Crystal & Symmetry & Case & Theory & Computed minimum direct energy gap [eV] & lab value \\
\hline
ordered In0.6Ga0.4P0.6As0.4 & No. 44 & (010) plane strained biaxially by -0.75% & HSE06 hybrid DFT & 1.440 & - \\
In2AlSbAs2 & No. 119 & (001) plane strained biaxially by -3% & PBE0 & 1.037 & - \\
BN & No. 187 & external pressure of 2 GPa & GW (G0W0 from PBE) & 6.029 & BN (hexagonal (layered), P63/mmc): smallest direct gap = 6.42 eV (film, 300 K, photocurrent excitation spectroscopy) \\
1T-SnSe2 & - & [1-100], [0001] shear strain component = +1.8% & TASK & 1.906 & unstrained SnSe2 (P-3m1): smallest direct gap = 1.62 eV (optical measurement) \\
ZnSiCl6 & - & isolated sheet & HSE06@PBE & 5.362 & - \\
HfSnSe2S2 & - & isolated sheet, +0.8% in-plane uniaxial strain perpendicular to the shortest lattice vector & HSE06 hybrid DFT & 1.082 & - \\
Sc2GaN3 & I4/mmm & - & DFT (PBE) & 0.528 & - \\
MoO3 & - & isolated sheet & HSE06 hybrid DFT & 4.118 & - \\